{"compound": "CdHg2Te3", "space_group": "C222", "method": "Stillinger-Weber (force field)", "average volume per atom [Å^3/atom]": 34}
{"compound": "FeYAsS", "space_group": "P4/nmm", "system": "spins alternating (100) planes", "method": "PBE", "average volume per atom [Å^3/atom]": 19}
{"compound": "Ti", "space_group": "Im-3m", "method": "GFN1-xTB (tight binding)", "average volume per atom [Å^3/atom]": 18, "observed": "volume 17.68 Å³/atom (298 K, diffraction)"}
{"compound": "SrCaRuO4", "space_group": "I4mm", "method": "MACE-MPA-0 (machine-learned potential)", "average volume per atom [Å^3/atom]": 13}
{"compound": "indium(II) telluride (InTe)", "space_group": "I4/mcm", "system": "+2% isotropic strain within the (001) plane", "method": "SevenNet-l3i5 (machine-learned potential)", "average volume per atom [Å^3/atom]": 35, "observed": "unstrained InTe (Fm-3m): volume 29.22 Å³/atom (diffraction)"}
{"compound": "TiMo3N2", "space_group": "Imm2", "system": "+1% isotropic strain within the (001) plane", "method": "PET-MAD-S 1.6 (machine-learned potential)", "average volume per atom [Å^3/atom]": 12}
{"compound": "PtNiSi", "space_group": "F-43m", "system": "-1.5% isotropic strain within the (110) plane", "method": "PBEsol", "average volume per atom [Å^3/atom]": 14}
{"compound": "SrCaSTe", "space_group": "R3m", "system": "ε_[0001] = +2%, uniaxial", "method": "PBE", "average volume per atom [Å^3/atom]": 30}
{"compound": "Zn4GeSiO8", "space_group": "P3m1", "method": "SevenNet-l3i5 (machine-learned potential)", "average volume per atom [Å^3/atom]": 11}
{"compound": "YSc2InN4", "space_group": "P2/m", "system": "ε_[001] = -1%, uniaxial", "method": "PBE", "average volume per atom [Å^3/atom]": 13}
{"compound": "Ga4PAs3", "space_group": "Pm", "method": "PBEsol", "average volume per atom [Å^3/atom]": 22}
{"compound": "NaSi", "space_group": "Pm-3m", "method": "PBEsol", "average volume per atom [Å^3/atom]": 20, "observed": "NaSi (C2/c): volume 24.23 Å³/atom (293 K, diffraction)"}
{"compound": "GaAlSb2", "space_group": "R3m", "method": "PBE", "average volume per atom [Å^3/atom]": 30}
{"compound": "In2AsP", "space_group": "P-4m2", "method": "GFN1-xTB (tight binding)", "average volume per atom [Å^3/atom]": 27}
{"compound": "PtNi3", "space_group": "Cmmm", "method": "PET-OMat-S (machine-learned potential)", "average volume per atom [Å^3/atom]": 12}
{"compound": "InGaPAs", "space_group": "R3m", "system": "-2.4% isotropic strain within the (0001) plane", "method": "PET-MAD-S 1.6 (machine-learned potential)", "average volume per atom [Å^3/atom]": 23}